Calculated properties

Crystal	Symmetry	Case	expt.	Theory	Average volume per atom [A^3/atom]
molybdenum arsenide Mo2As3	C2/m, No. 12	-1% [001] uniaxial strain	-	DFT (PBEsol)	16.8
Ta-Ni-Pt compound TaNiPt	C2/m, No. 12	(001) biaxial strain, ε = +1%	-	DFT (PBEsol)	14.7
HfTiLiCuSn4	Pmm2	-	-	r2SCAN meta-GGA	19.5
SnZnAg2Se2Te2	C2, No. 5	-	-	DFT (PBEsol)	28.2
C7H9NO2S	P1, No. 1	-	volume 10.14 Å³/atom (295 K, diffraction)	r2SCAN+D3(BJ)	9.4
C6H11NSe5	P1, No. 1	at 8 GPa	-	rVV10	10.1
ScBaSiF	P4/nmm, No. 129	-	-	r2SCAN meta-GGA	25.2
CoNi7	Fm-3m	-0.5% biaxial strain in the (001) plane	-	DFT (PBEsol)	10.3